Computed values

| Crystal | Symmetry | System | Functional | Remark | Result | experiment |
|---|---|---|---|---|---|---|
| HfGeO4 | I41/a | Y substituting for Hf, 1 in 4 | r2SCAN+D3(BJ)-ATM | - | calculated largest gap near E_F 4.859 eV; calculated gap between the highest occupied and lowest unoccupied levels 0.000 eV | - |
| GeSe₂ | I-42d, no. 122 | substitutional Cu impurity at the Ge site (CuGe), 1 in 10 | HSE06 | - | calculated largest gap near E_F 1.677 eV; calculated gap between the highest occupied and lowest unoccupied levels 0.000 eV | undoped GeSe2 (P21/c): band gap 2.74 eV (at an unstated temperature) |
| In₅Al₂PAs₆ | Imm2, no. 44 | - | PBEsol | - | calculated largest gap near E_F 0.243 eV; calculated gap between the highest occupied and lowest unoccupied levels 0.243 eV | - |
| SnGe₂Si₃N₈ | R-3m, no. 166 | - | HSE06 | - | calculated largest gap near E_F 3.357 eV; calculated gap between the highest occupied and lowest unoccupied levels 3.357 eV | - |
| Cd₂GeSe₄ | I-4, no. 82 | substitutional P impurity at the Se site (PSe), 1 in 20 | r2SCAN | - | calculated largest gap near E_F 0.877 eV; calculated gap between the highest occupied and lowest unoccupied levels 0.877 eV | - |
| CuMoO₄-III | P-1, no. 2 | substitutional Cd impurity at the Cu site (CdCu), 1 in 4 | GW (G0W0@r2SCAN) | not the ground state | calculated largest gap near E_F 2.401 eV; calculated gap between the highest occupied and lowest unoccupied levels 2.401 eV | - |
| cristobalite SiO₂ | P4₁2₁2, no. 92 | substitutional Au impurity at the Si site (AuSi), 6.25% Au | HSE06 | - | calculated largest gap near E_F 3.272 eV; calculated gap between the highest occupied and lowest unoccupied levels 1.238 eV; net magnetic moment of the simulation cell (spin only) 1 μB; maximum atom-resolved spin moment 0.316 μB | undoped SiO2 (amorphous, fused silica): band gap 8.7 eV |
| MgAl2Se4 | I-4 | - | LDA | - | calculated largest gap near E_F 2.512 eV; calculated gap between the highest occupied and lowest unoccupied levels 2.512 eV | - |
| thiogallate-type CdAl₂S₄ | - | substitutional Ge impurity at the Al site (GeAl) (site 2 of 2), 1 in 10 | HSE06+D3(BJ) | - | calculated largest gap near E_F 2.225 eV; calculated gap between the highest occupied and lowest unoccupied levels 0.748 eV; net magnetic moment of the simulation cell (spin only) 1 μB; maximum atom-resolved spin moment 0.190 μB | undoped CdAl2S4 (tetragonal, I-4): band gap 4.2 eV (approximate) |
| InAl₃P₃As | Pmm2, no. 25 | neutral As self-interstitial (Asᵢ), 32-atom cell | HSE06 | - | calculated largest gap near E_F 0.763 eV; calculated gap between the highest occupied and lowest unoccupied levels 0.000 eV | - |
| KCrS₂O₈ | P-3, no. 147 | substitutional Cl impurity at the O site (ClO) (4-fold site), 1 in 24 | GW (G0W0@r2SCAN) | - | calculated largest gap near E_F 3.180 eV; calculated gap between the highest occupied and lowest unoccupied levels 3.180 eV | - |
| Al4AsSb3 | I-42m | Zn substituting for Al (site 1 of 2), 1 in 16 | HSE06 | - | calculated largest gap near E_F 1.416 eV; calculated gap between the highest occupied and lowest unoccupied levels 0.000 eV | - |
| alpha-cristobalite GeO2 | P41212 | Rh substituting for Ge, 1 in 8 | PBEsol | - | calculated largest gap near E_F 1.062 eV; calculated gap between the highest occupied and lowest unoccupied levels 0.382 eV | undoped GeO2 (rutile, P42/mnm): optical gap 5.35 eV (direct-allowed transition) |
| PtS | P4₂/m, no. 84 | substitutional Ca impurity at the Pt site (CaPt) (site 1 of 3), 1 in 16 | DSH | - | calculated largest gap near E_F 1.009 eV; calculated gap between the highest occupied and lowest unoccupied levels 1.009 eV | undoped PtS (P42/mmc): optical gap 0.8 eV (298 K) |
| Ta₂O₅ | Cmcm, no. 63 | neutral missing O atom (VO) (site 2 of 3), 42-atom cell | HSE06 | - | calculated largest gap near E_F 4.491 eV; calculated gap between the highest occupied and lowest unoccupied levels 0.049 eV | undoped Ta2O5 (phase not stated): band gap 4.2 eV (300 K) |
| YSc₄AlN₆ | P3m1, no. 156 | - | r2SCAN+SOC | - | calculated largest gap near E_F 0.438 eV; calculated gap between the highest occupied and lowest unoccupied levels 0.438 eV | - |
| TlSe-type InGaTe₂ | I4/mcm, no. 140 | substitutional S impurity at the Te site (STe), 25% S | HSE06 | - | calculated largest gap near E_F 0.228 eV; calculated gap between the highest occupied and lowest unoccupied levels 0.228 eV | - |
| Mg₂HfSnO₆ | R3, no. 146 | neutral missing Hf atom (VHf), 40-atom cell | DD-r2SCANH | - | calculated largest gap near E_F 2.409 eV; calculated gap between the highest occupied and lowest unoccupied levels 0.000 eV; net magnetic moment of the simulation cell (spin only) 4 μB; maximum atom-resolved spin moment 0.820 μB | - |
| LiHg₂AlSe₄ | I-4, no. 82 | substitutional Zn impurity at the Hg site (ZnHg) (site 1 of 2), 1 in 10 | WC | - | calculated largest gap near E_F 1.107 eV; calculated gap between the highest occupied and lowest unoccupied levels 1.107 eV | - |
| Ga₅AlAs₅Sb | Cm, no. 8 | substitutional Bi impurity at the Sb site (BiSb), 1 in 4 | HSE06 | - | calculated largest gap near E_F 1.166 eV; calculated gap between the highest occupied and lowest unoccupied levels 1.166 eV | - |
| orthorhombic MgGeN2 | Pna21 | - | HSE06 | - | calculated largest gap near E_F 4.173 eV; calculated gap between the highest occupied and lowest unoccupied levels 4.173 eV | MgGeN2 (Pna21): band gap 4.28 eV (film, optical transmittance) |
| TiAuAl | F-43m, no. 216 | substitutional Pb impurity at the Al site (PbAl), 1 in 8 | HSE06 | - | calculated largest gap near E_F 0.919 eV; calculated gap between the highest occupied and lowest unoccupied levels 0.000 eV | - |
| LaVO₄ | P2₁/c, no. 14 | substitutional Sc impurity at the La site (Sc_{La}), 1 in 4 | r2SCAN | - | calculated largest gap near E_F 3.530 eV; calculated gap between the highest occupied and lowest unoccupied levels 3.530 eV | undoped LaVO4 (monoclinic monazite, P21/c): band gap 3.4 eV (powder, 300 K, diffuse reflectance) |
| InAl3P4 | Pc | - | HSE06 | - | calculated largest gap near E_F 2.564 eV; calculated gap between the highest occupied and lowest unoccupied levels 2.564 eV | - |
| Ga₂B₅N₆As | Cm, no. 8 | neutral missing B atom (VB) (site 3 of 5), 42-atom cell | r2SCAN | - | calculated largest gap near E_F 0.287 eV; calculated gap between the highest occupied and lowest unoccupied levels 0.000 eV | - |
| Ge₃SSeTe | P1, no. 1 | neutral missing S atom (VS) (site 1 of 2), 36-atom cell | HSE06 | - | calculated largest gap near E_F 0.371 eV; calculated gap between the highest occupied and lowest unoccupied levels 0.371 eV | - |
| Mg₆CdZnO₈ | C2/m, no. 12 | substitutional N impurity at the O site (NO) (site 3 of 4), 6.25% N | LDA | - | calculated largest gap near E_F 1.848 eV; calculated gap between the highest occupied and lowest unoccupied levels 0.000 eV | - |
| Al₄CO₄ | Cmc2₁, no. 36 | - | OFR2 | - | calculated largest gap near E_F 3.851 eV; calculated gap between the highest occupied and lowest unoccupied levels 3.851 eV | - |
| InAl₄P₄As | R3m, no. 160 | neutral missing As atom (VAs), 40-atom cell | HSE06 | doubtful | calculated largest gap near E_F 0.653 eV; net magnetic moment of the simulation cell (spin only) 0.500 μB; maximum atom-resolved spin moment 0.039 μB | - |
| BaZnSe2 | P42/m | Sb substituting for Zn, 1 in 8 | r2SCAN+rVV10 | doubtful | calculated largest gap near E_F 0.778 eV | - |
| InGa3TeSe3 | P1 | neutral Ga vacancy (site 1 of 6), 32-atom cell | r2SCAN+D3(BJ) | doubtful | calculated largest gap near E_F 0.543 eV | - |
| Mg₃Zn₃S₄Se₂ | Cm, no. 8 | substitutional P impurity at the Se site (PSe) (next to 2 Mg and 2 Zn), 1 in 6 | r2SCAN+D3(BJ) | - | calculated largest gap near E_F 1.669 eV; calculated gap between the highest occupied and lowest unoccupied levels 0.784 eV | - |